First-principles data

Formula  Method  Calculated minimum vertical gap between the valence and conduction bands [eV]  Calculated Eg^SOC [eV]  measured
trirutile-type MgTa2O6  HSE06 hybrid DFT  4.48  4.44  band gap = 4.28 eV (absorption edge in optical transmission)